Calculations on rutile HfO2 with PBE yield a theoretical density of 9.181 g cm⁻³, a ⟨d_NN⟩ of 2.095 Å, a unit-cell parameter a of 4.859 Å, a cell parameter along the c axis of 3.224 Å and a smallest separation between any hafnium atom and another atom of 2.095 Å. In experiments on HfO2 (tetragonal, P42/nmc), the density is 10 g/cm³.

With MACE-MPA-0 (machine-learned potential), we obtain for MgCd3 [R-3m] a formation energy per atom of -0.03 eV atom⁻¹. As measured, MgCd3 (P63/mmc) has a formation enthalpy of -20.8 kJ/mol (298 K).

With MACE-MPA-0 (machine-learned potential), we obtain for Cu5Co [P-3m1] a bulk modulus K of 137 GPa.

Calculations on Mg5S3Se2 [R3m] with PBEsol yield a hole effective mass m_h* harmonically averaged over directions of 0.715 mₑ.

With PBE, we obtain for GeGa2Te4 [I-4m2] (remark: doubtful: it includes the strain energy of another functional's geometry) a formation energy per atom of -0.04 eV atom⁻¹.

With PBE, we obtain for TiO2 (anatase) (ε_[110] = +1%, uniaxial) a computed lowest direct bandgap of 2.362 eV. In the lab, unstrained TiO2 (anatase, I41/amd) shows a smallest direct gap of 3.98 eV (experiment quoted from earlier work).

With PBEsol, we obtain for Ag3La3Si2Ge [P-6] (+1% isotropic strain within the (0001) plane) an average volume per atom of 22.3 Å^3/atom.

With PBE, we obtain for WMoC2 [Pmm2] a density of states within about 0.2 eV of the Fermi energy of 0.186 states/eV per atom and an average band velocity magnitude at E_F of 5.052 10⁵ m/s.

With GW (G0W0@LDA), we obtain for cubic K3Sb a computed lowest direct bandgap of 1.794 eV. Experimentally, it has a band gap of 1.4 eV (cubic, p-type photocathode).

With PBEsol, we obtain for Co3Ru [R-3m] (-3% isotropic strain within the (0001) plane) a density of states within about 0.2 eV of the Fermi energy of 1.303 states/eV per atom, an average band velocity magnitude at E_F of 3.203 10⁵ m/s, an electron spin polarization in an energy window around E_F of -32.07 %, a maximum local spin moment of 1.574 μ_B, a ΔE vs. the undeformed cell of 41.01 meV per atom and a mean biaxial stress (tension positive) of -20.87 GPa.

With PBE, we obtain for AgLi4Br5 [I4/mmm] a hole effective mass m_h* harmonically averaged over directions of 0.522 mₑ.

Calculations on GeSi3C4 [P3m1] (at the lattice parameters of PbSi3C4) with GW (G0W0@PBE) yield a computed lowest direct bandgap of 4.033 eV.

With PBE+D3(BJ), we obtain for InB5N4P2 [Cm] a density of states within about 0.4 eV of the Fermi energy of 0.083 states/eV per atom.

Calculations on Ru6MoTi [P-6m2] (+1.6% isotropic strain within the (11-20) plane) with PBE yield an average volume per atom of 14.5 Å^3/atom.

With r²SCAN, we obtain for Sn2CdTlBa4 [R-3m] a density of states within about 0.2 eV of the Fermi energy of 0.692 states/eV per atom.

Calculations on Sn4GeSi3 [Pmm2] (-1.2% isotropic strain within the (010) plane) with r²SCAN yield a longest center-to-vertex distance in the Sn coordination polyhedron of 2.756 Å and a strain component in the direction normal to (010) of 0.658 %.

Calculations on β-Ga2Se3 [Cc] (-0.75% isotropic strain within the (001) plane) with PBEsol yield an average volume per atom of 24.2 Å^3/atom. As measured, unstrained Ga2Se3 (Cc) has a volume of 24.56 Å³/atom (diffraction).

With LDA, we obtain for Ga3SeS2 [C2/m] (-0.8% isotropic strain within the (010) plane) a hole effective mass m_h* harmonically averaged over directions of 0.279 mₑ.

With PBE+D3(BJ), we obtain for 2H-WSSe ([1-100], [11-20] shear strain component = +1.5%) a static ε_r of 12.6.

With PET-OMat-S (machine-learned potential), we obtain for Ge5Si7 [P3m1] a lowest Γ-point phonon frequency excluding acoustic modes (imaginary reported as negative) of 48.56 1/cm.

Calculations on clinocervantite (SbO2) (ε_[001] = +1.6%, uniaxial) with PBEsol yield an average volume per atom of 12.9 Å^3/atom. Experiment gives unstrained SbO2 (C2/c) a volume of 12.66 Å³/atom (diffraction).

Calculations on bcc Sn [Im-3m] (0.5 GPa) with LDA yield a density of states within about 0.4 eV of the Fermi energy of 0.551 states/eV per atom.

Calculations on alpha-Ti [P63/mmc] with LDA yield an average volume per atom of 16.1 Å^3/atom. Measurements on it find a volume of 17.66 Å³/atom (diffraction).

Calculations on ReSnSe2Te2 [Pm] with AM05 yield a density of states within about 0.2 eV of the Fermi energy of 0.470 states/eV per atom.